crystal & space group & system & experiment & method & result \\
\hline
TlReO₄ (thallium perrhenate) & P2₁, #4 & - & - & r²SCAN & formation energy -1.65 eV per atom \\
NaAl5Ge & P4/nmm & wavelength: 633, thickness: 10 & - & r2SCAN+rVV10, from the optical spectrum & intraband plasma frequency 6.46 eV \\
MoO₃·H₂O & Cmc2₁, #36 & - & H2MoO4 (phase not stated): formation enthalpy -250 kcal/mol, or -1.549 eV/atom (298 K) & r2SCAN+rVV10 & formation energy -1.65 eV per atom \\
Ba2CdPtO4 & P4/mmm & - & - & r²SCAN & theoretical band gap 0.00 eV \\
Rh₃SmB₂ & P6/mmm, #191 & - & - & anisotropic Eliashberg theory in r2SCAN & anisotropic Eliashberg T_c (r2SCAN) 5.2 K \\
rhombohedral double perovskite TaBiBa₂O₆ & - & gap: HSE06, wavelength: 589, thickness: 500 & - & PBE with spin-orbit coupling, by independent particles and with the shift to HSE06's gap, at 589 nm & n(589 nm) with SOC (for ħω < direct E_g) 2.43; optical birefringence at λ = 589 nm (spin-orbit interaction included, provided ħω is below the direct bandgap) 0.019 \\
InHgMg₂ & P4/mmm, #123 & - & - & r²SCAN & atomic volume 21.6 Å³ per atom \\
ScSiTe₃ & R3̄, #148 & - & - & r2SCAN+D4 & DOS effective mass of electrons m_de 3.28 m_0; smallest splitting between the lowest and next conduction bands near the conduction band minimum 0.60 eV; lightest principal electron mass 0.53 m_0; energy separation to the next conduction band at the CBM 0.69 eV; hole density-of-states effective mass 1.50 m_0; closest approach in energy of the top valence band to the next lower band around the VBM 0.00 eV \\
GaNb₂ScB₄ & Pmmm, #47 & - & - & a learned potential, which relaxed it where DFT didn't & V (MLIP-relaxed) 11.04 Å³ per atom; MLFF formation energy at the MLFF-optimized geometry -0.700 eV per atom; energy above hull after MLIP-only relaxation 141 meV per atom \\
WSI & F4̄3m, #216 & - & - & r²SCAN & formation energy -0.51 eV per atom \\
BaAl₂S₄ (barium thioaluminate) & I422, #97 & - & - & r2SCAN+rVV10 & volumetric mass density 3.01 g/cm^3; decomposition energy ΔE_d (compound minus competing phases) 13 meV per atom; cohesive energy 4.87 eV per atom \\
BiLiS₂ & Fd3̄m, #227 & - & - & r2SCAN, of the electrons alone, at long wavelengths & refractive index n 2.923; linear birefringence 0.000 \\
Ni₂ScLuB₈ & Amm2, #38 & - & - & GGA-PBEsol & mean linear thermal expansion coefficient at 300 K (full QHA, PBEsol) 7.7 10⁻⁶/K; degree of compensation of positive thermal expansion by NTE modes at T = 300 K, calculated with PBEsol 0.0 % \\
La₂GeF₂ & P3̄m1, #164 & - & - & r2SCAN, of the electrons alone, at long wavelengths & refractive index n 3.133; linear birefringence 1.047 \\
Er₂Ge₂O₇ (erbium pyrogermanate) & C2/m, #12 & - & - & r²SCAN & formation energy -2.85 eV per atom \\
beta-silicon nitride & - & - & electronic permittivity 4 & r²SCAN & high-frequency dielectric constant ε_∞ 4.00; lowest optical phonon frequency at Γ 185 cm^-1; frequency of the highest optical mode at the Γ point (LO–TO splitting included) 1144 cm^-1 \\